Simulation summary

At the CHGNet 0.3.0 (machine-learned potential) level, orthorhombic LaYRu2Co2B4 (C222, no. 21) (ε_[100] = -0.75%, uniaxial) (remark: without LO-TO splitting) shows an ω_max(Γ) of 481 1/cm.
As measured, unstrained CdSe (P63mc) has a volume of 28.05 Å³/atom (diffraction). At the AM05 level, cubic cadmium selenide (F-43m, no. 216) (ε_[111] = -2.4%, uniaxial) shows a cell volume per atom of 28.5 Å3/atom.
According to hybrid DFT (HSE06), YGa3N4 (Pmm2) (on the lattice of InGa3N4) has a calculated bandgap of 2.84 eV.
According to PET-OMAD-S (machine-learned potential), AlBAsSb (R3m) has a cell volume per atom of 20.3 Å3/atom.
According to DFT (LDA), tetragonal Mg-Y compound Mg2Y (I4/mmm, no. 139) has a Debye characteristic temperature from elastic data of 308.7 K.
At the DFT (r2SCAN) level, tetragonal silver copper bismuth selenide (AgCuBi2Se4) (I-4, no. 82) (under 4 GPa pressure) shows a calculated lowest direct bandgap of 0.980 eV.
According to DFT (LDA), Li3TaTe4 (P-43m) (remark: doubtful: it includes the strain energy of another functional's geometry) has a formation energy of -0.56 eV atom⁻¹.
According to DFT (r2SCAN), tetragonal potassium fluoride (KF2) (I4/mmm, no. 139) (remark: doubtful: the average over energy may be far from the value at the Fermi level itself, and can even change the other way) has a D(E) averaged from about 0.4 eV below to about 0.4 eV above EF of 0.890 states/eV per atom.
At the hybrid DFT (HSE06) level, Mg3Y2Hf (P4/mmm) shows a calculated bandgap of 0.00 eV.
Experiment gives SiO2 (rutile (stishovite), P42/mnm) a highest zone-centre phonon of 967 cm⁻¹ (Raman scattering). At the N12 level, β-cristobalite silica (I-42d, no. 122) (remark: without LO-TO splitting) shows an ω_max(Γ) of 1190 1/cm.
At the PET-MAD-S 1.6 (machine-learned potential) level, ZrCu2Sn (Fm-3m) shows a lowest zone-center optical phonon frequency (negative if imaginary) of 128.5 1/cm.
According to BLYP, YTlGeI6 (P312) has a formation energy of -1.13 eV atom⁻¹.
According to DFT (LDA), ZrW2AlC2 (P63/mmc) (remark: doubtful: it includes the strain energy of another functional's geometry) has a formation energy of -0.41 eV atom⁻¹.
According to rev-vdW-DF2, tetragonal Au2ZnGeS4 (I-42m, no. 121) has a formation energy of -0.29 eV atom⁻¹.
At the hybrid DFT (HSE06) level, trigonal Mg-Y-Ir-Ga compound MgYIr2Ga2 (P-3m1, no. 164) shows a D(E) averaged from about 0.2 eV below to about 0.2 eV above EF of 0.157 states/eV per atom.
At the DFT (r2SCAN) level, RbYSSe (R3m) (remark: without LO-TO splitting) shows an ω_max(Γ) of 256 1/cm.
At the DFT (r2SCAN) level, tetragonal Pd-Mg compound Pd3Mg (I4/mmm, no. 139) shows a crystallographic density Dx of 9.358 g cm⁻³, a nearest-neighbor distance averaged over all atoms of 2.773 angstrom, a lattice parameter a of 3.966 angstrom, a unit-cell parameter c of 7.751 angstrom and a mean bond length between the Mg site and its 12 nearest neighbours of 2.783 angstrom.
At the DFT-PBEsol level, orthorhombic ordered Cd0.5Zn0.5Se0.5Te0.5 (Pmm2, no. 25) shows a lowest zone-center optical phonon frequency (negative if imaginary) of 44.74 1/cm, an average κL at room temperature of 5.754 W m⁻¹ K⁻¹ and a directionally averaged lattice thermal conductivity at room temperature without isotope scattering of 5.872 W m⁻¹ K⁻¹.
At the DFT (r2SCAN) level, rhombohedral Ba2CuO2F (R-3m, no. 166) shows a formation energy of -2.61 eV atom⁻¹.
At the hybrid DFT (HSE06) level, rhombohedral Pb6ZnSTe6 (R3m, no. 160) (remark: doubtful: the cells may differ in a second way, such as a distortion that only some of them made, so their differences needn't come from the stated change) shows a calculated lowest direct bandgap of 1.110 eV.
Measurements on unstrained AgInO2 (3-layer polytype, R-3m) find a smallest direct gap of 3.0 eV (powder, diffuse reflectance). At the GW (G0W0@r2SCAN) level, delafossite AgInO2 (R-3m) (+2.4% uniaxial strain along [1-100]) shows a calculated lowest direct bandgap of 2.474 eV.
At the DFT-PBEsol level, orthorhombic K-Ag compound KAg2 (Imma, no. 74) shows a Debye characteristic temperature from elastic data of 168.1 K.
At the HSE06+BSE level, tetragonal indium arsenate (I41/a, no. 88) shows a BSE refractive index at 589 nm of 2.098.
Measurements on ZnS (phase not stated) find a band gap of 3.6 eV (300 K). At the hybrid DFT (HSE06) level, 18R-zinc sulfide (R3m, no. 160) shows a calculated bandgap of 3.50 eV.
According to DFT-PBEsol, tetragonal W3NbGeSi7 (P4mm, no. 99) has a formation energy of -0.44 eV atom⁻¹.
At the DFT-PBEsol level, rhombohedral Ca-Rh-Pd compound Ca2Rh3Pd (R-3m, no. 166) shows a cell volume per atom of 17.5 Å3/atom.
At the DFT (r2SCAN) level, tetragonal Cu-Au-Sn compound CuAuSn (I4/mmm, no. 139) (under biaxial strain of +1% in the (001) plane) shows a lattice parameter a of 4.161 angstrom, a unit-cell parameter c of 12.65 angstrom, a crystallographic density Dx of 11.51 g cm⁻³, a nearest-neighbor distance averaged over all atoms of 2.683 angstrom, a shortest Cu nearest-neighbour distance of 2.653 angstrom and a maximum distance from Cu to its first-shell neighbors of 2.942 angstrom.
According to HSE12, Zr2PtSi2 (Immm) has a calculated bandgap of 0.00 eV.
According to HSE12s+SOC, trigonal In-Sn compound In7Sn2 (P-31m, no. 162) has a calculated bandgap of 0.00 eV.
At the DFT (LDA) level, WMo7 (Cmmm) shows a D(E) averaged from about 0.2 eV below to about 0.2 eV above EF of 0.560 states/eV per atom.
At the hybrid DFT (HSE06) level, orthorhombic ordered Ga1.5Al0.5NSb (Cmm2, no. 35) shows a lowest zone-center optical phonon frequency (negative if imaginary) of -207.1 1/cm.
According to DFT-PBEsol, hexagonal Ta-Au-Al compound TaAuAl (P-62m, no. 189) has a cell volume per atom of 16.6 Å3/atom.